formula, symmetry, system, theory, remark, result, experiment
RbTmP₄O₁₂, P2₁/c, "point defect Rbᵢ, optimal growth conditions for forming the defect", r²SCAN with HSE06 band edges, further charges may be stable, formation energy with Fermi level in mid gap 1.94 eV, -
HfIrAuZn, I4̄m2, 193Ir nuclear gamma resonance (NGR) spectrum, r2SCAN, -, quadrupole splitting (Ir) -2.62 mm/s; field gradient Vzz (Ir) -17.0 ×10²¹ V/m²; field gradient's asymmetry (Ir) 0.00, -
Sc₂TiMnSi₂, P4̄m2, -, r²SCAN+SOC, -, magnetic anisotropy constant 0.12 MJ/m³; magnetic anisotropy energy 0.079 meV per magnetic atom, -
Rh₂PtGa₂, P3̄m1, -, r2SCAN, -, field gradient Vzz (Pt) 0.55 ×10²¹ V/m²; field gradient's asymmetry (Pt) 0.00, -
CrPt₂Cu, P4/mmm, -, r²SCAN+SOC, -, magnetic anisotropy constant -10.8 MJ/m³; magnetic anisotropy energy -3.8 meV per magnetic atom, -
CaBiF₆, R3̄, -, HSE06, -, calculated band gap 1.54 eV, -
Cu₂ZnGeSe₂S₂, Pmn2₁, -, GW (G0W0 from r²SCAN), -, calculated band gap 1.46 eV, "Cu2ZnGeSe2S2 (alloy, I-4): band gap 1.69 eV (film, external quantum efficiency edge)"
Hf₃O₃N₂, Cm, "point defect C(O), 2a site (0.11, 0, 0.18), most favorable growth conditions for the defect", r²SCAN with HSE06 band edges, further charges may be stable, formation energy with Fermi level at valence band top (charge +4) -4.45 eV; formation energy with Fermi level at valence band top (charge +3) -2.28 eV; formation energy with Fermi level at valence band top (charge +2) -0.04 eV; formation energy with Fermi level at valence band top (charge -1) 5.48 eV; formation energy with Fermi level at valence band top (charge -2) 7.06 eV, -
"AlGaAs₂(001) [zincblende (100)]/GaP(100) stack, fit 2", -, -, r²SCAN+rVV10, -, work of separation 2.81 J/m²; interface dipole -0.03 eV, -
BaCrOsO₆, P312, -, r2SCAN, -, field gradient Vzz (Os) -22.7 ×10²¹ V/m²; field gradient's asymmetry (Os) 0.00; quadrupole coupling size (Os) 473 MHz; highest NQR line (Os) 236 MHz, -
Ti₂PtCu₃, Fddd, -, r2SCAN, -, field gradient Vzz (Pt) 12.7 ×10²¹ V/m²; field gradient's asymmetry (Pt) 0.81, -
IrPSe, P2₁/c, -, r2SCAN, -, field gradient Vzz (Ir) 9.24 ×10²¹ V/m²; field gradient's asymmetry (Ir) 0.33; quadrupole coupling size (Ir) 182 MHz; highest NQR line (Ir) 92.8 MHz, -
ScPd₂AuZn₂, P3̄m1, -, r2SCAN, -, field gradient Vzz (Au) 14.8 ×10²¹ V/m²; field gradient's asymmetry (Au) 0.00; quadrupole coupling size (Au) 195 MHz; highest NQR line (Au) 97.6 MHz, -
AgCuMgF6, P-31c, at 300 K, r2SCAN, -, frequency below which heat is carried in 100 nm grains (50%) 63 cm-1; frequency below which heat is carried in 100 nm grains (90%) 222 cm-1, -
La₂AuAl₃, P6₃/mmc, -, r2SCAN, -, field gradient Vzz (Au) -0.16 ×10²¹ V/m²; field gradient's asymmetry (Au) 0.00, -
NiIrCl6, P-31c, 193Ir Mössbauer spectrum, r²SCAN+rVV10, -, quadrupole splitting (Ir) 0.55 mm/s; field gradient Vzz (Ir) 3.56 ×10²¹ V/m²; field gradient's asymmetry (Ir) 0.00, -